Formula; Space group; Case; Theory; Remark; Result; measured
cyclohexaselenium (selenium); -; under 8 GPa; HSE06+D3; -; calculated smallest direct gap 1.716 eV; Se (P3221) at ambient pressure: smallest direct gap = 1.95 eV (at an unstated temperature)
SnSi3; P-4m2; -3% uniaxial strain along [100]; hybrid DFT (HSE06); -; calculated smallest direct gap 0.702 eV; -
In4GaN5; C2/m; on the lattice of Sc4GaN5; hybrid DFT (HSE06); -; calculated smallest direct gap 2.251 eV; Ga0.2In0.8N (alloy, P63mc): band gap = 0.98 eV (film, 10 K, photoluminescence)
Cs3NaMoWO8; P3m1; -0.5% biaxial strain in the (0001) plane; RS-DDH; -; calculated smallest direct gap 7.932 eV; -
In2B2P3Sb; R3m; -; hybrid DFT (HSE06); doubtful; calculated smallest direct gap 0.362 eV; -
MgZnIn2F6; Fm-3m; -; DD-PBE0; -; calculated smallest direct gap 4.443 eV; -
Na4ZnAs2; R-3m; under biaxial strain of -1.6% in the (0001) plane; hybrid DFT (HSE06); -; "calculated smallest direct gap 1.336 eV; strain energy 2.438 meV atom⁻¹; average in-plane normal stress (+ tensile, − compressive) -0.924 GPa"; -
HfPtS4; P-3m1; under biaxial strain of +2% in the (0001) plane; HSE06+D3; -; "calculated smallest direct gap 2.098 eV; strain energy 10.11 meV atom⁻¹; average in-plane normal stress (+ tensile, − compressive) 3.936 GPa"; -
Ba5Se4Te; I4/m; -; r²SCAN+rVV10; -; calculated smallest direct gap 2.258 eV; -
Sr2Au2SSeF2; P4mm; -; EV93; -; calculated smallest direct gap 0.794 eV; -
AlBN2; P-4m2; under 7.5 GPa; DD-RSH-CAM; -; calculated smallest direct gap 5.286 eV; -
Cs2TaBiO6; Fm-3m; -; hybrid DFT (HSE06); doubtful; calculated smallest direct gap 0.925 eV; -
Rb4ClBr3; Pm-3m; uniaxial ε_[110] = +2.4%, ε⊥ = 0; PBEsol+D3(BJ); -; calculated smallest direct gap 4.555 eV; -
LuAgF4; P4/mmm; -; WC; -; calculated smallest direct gap 2.510 eV; -
SbInSe2Te; Cm; -; HSE06+D3(BJ); -; calculated smallest direct gap 0.204 eV; -
SiSb2Se4; R-3m; -; DFT-LDA; doubtful: the gap is so narrow that the bands may be crossed or inverted; calculated smallest direct gap 0.121 eV; -